{"compound": "SrGaP", "space_group": "Pnma, No. 62", "system": "(001) surface plane, 8.7 Å film", "method": "r²SCAN", "surface energy [J/m²]": 0.70}
{"compound": "Ca2MgAsBi", "space_group": "Cmc21, No. 36", "method": "AK13", "electron effective mass [electron masses]": 0.43}
{"compound": "CrPd6In", "space_group": "Pmmm, No. 47", "method": "r²SCAN", "density of states within about 0.4 eV of the Fermi level [states/eV per atom]": 0.847, "largest spin moment on one atom [μB]": 3.384}
{"compound": "TaWCN", "space_group": "P-6m2, No. 187", "system": "(11-20) surface plane, 4.4 Å film", "method": "GGA-PBEsol", "work function [eV]": 4.38}
{"compound": "TiTaZnC", "space_group": "R3m, No. 160", "system": "(11-20) surface plane, 6.1 Å film", "method": "r²SCAN", "calculated band gap [eV]": 0.00}
{"compound": "MgTiPd", "space_group": "P4/nmm, No. 129", "system": "Ta(Ti) defect, 1 in 8", "method": "r2SCAN+D3(BJ)", "density of states within about 0.4 eV of the Fermi level [states/eV per atom]": 0.503}
{"compound": "SrBiO3", "space_group": "R3, No. 146", "system": "Li(i)^{×} defect, 30-atom cell", "method": "optB88-vdW", "net spin moment of the cell [μB]": 1, "largest spin moment on one atom [μB]": 0.147}
{"compound": "ScMnPt2", "space_group": "I4/mmm", "method": "TM", "magnetic moment [μB per atom]": 1.09}
{"compound": "Ir2Rh", "space_group": "I41/amd", "system": "(001) surface, 11.4 Å film", "method": "optB86b-vdW", "work function [eV]": 5.54}
{"compound": "TaPt5", "system": "(110)-cut slab, about 14 Å thick ({311} on the underlying cubic axes)", "method": "HISS", "work function [eV]": 5.41}
{"compound": "filled beta-Mn-type Mo3Pd2N", "system": "(001) surface plane, 5.1 Å film", "method": "HSE03", "calculated band gap [eV]": 0.00}
{"compound": "BSeS", "space_group": "P-1, No. 2", "system": "Li(i)^{×} defect, 36-atom cell", "method": "r2SCAN+D3(BJ)-ATM", "calculated widest gap near the Fermi level [eV]": 0.859, "calculated gap between filled and empty levels [eV]": 0.859}
{"compound": "HfNbCN", "space_group": "P3m1, No. 156", "system": "V(Hf)^{×} defect (next to 6 N), 32-atom cell, from the pure elements", "method": "BEEF-vdW", "remark": "doubtful: it includes the strain energy of another functional's geometry", "formation energy [eV]": 3.42}
{"compound": "Au7Ag6", "space_group": "R-3m, No. 166", "system": "(10-11) surface plane, 4.6 Å film", "method": "GGA-PBEsol", "surface energy [J/m²]": 0.99}
{"compound": "CaScCu2Ga2", "space_group": "P-3m1", "method": "HSE06", "remark": "doubtful: it includes the strain energy of another functional's geometry", "formation energy [eV per atom]": -0.48}
{"compound": "La4RuCu3", "space_group": "Pmm2, No. 25", "method": "SG4", "density of states within about 0.4 eV of the Fermi level [states/eV per atom]": 0.877}
{"compound": "PtN2", "space_group": "Pa-3", "system": "(001) surface, 4.8 Å film", "method": "HLE17", "remark": "doubtful: the cell's symmetry or starting geometry may have kept it from a lower structure", "ionization energy [eV]": 6.31}
{"compound": "Hf6RhSn2", "space_group": "P-62m", "system": "neutral Sn-on-Hf antisite (13-fold site), 27-atom cell, from the pure elements", "method": "SCAN", "remark": "doubtful: it includes the strain energy of another functional's geometry", "formation energy [eV]": 1.22}
{"compound": "BaPbF6", "space_group": "R-3", "system": "(11-20) surface, 3.7 Å film", "method": "r²SCAN", "mean distance to the nearest neighbour [Å]": 2.150, "distance between the film's outermost nuclei [Å]": 2.876, "shortest distance between two atoms [Å]": 2.069}
{"compound": "WAlO4", "space_group": "C2/m", "measured": "volume = 9.78 Å³/atom (diffraction)", "method": "GGA-PBEsol", "volume [Å³ per atom]": 9.9}
{"compound": "ScIn5CN5", "space_group": "P1, No. 1", "system": "far pair", "method": "HSE06", "remark": "doubtful: it includes the strain energy of another functional's geometry", "interaction energy of the pair (negative for attraction) [eV]": -0.431}
{"compound": "ordered Zr1.5Ti1.5Au", "space_group": "Pmm2, No. 25", "method": "r²SCAN", "density of states within about 0.4 eV of the Fermi level [states/eV per atom]": 0.992}
{"compound": "KTlS", "space_group": "P21/m", "system": "neutral Tl-on-K antisite, 36-atom cell, from the pure elements", "method": "HSE06", "formation energy [eV]": 1.40}
{"compound": "SbTeBr", "space_group": "P3m1", "system": "sheet, 5 layers", "method": "rVV10", "calculated band gap [eV]": 0.00}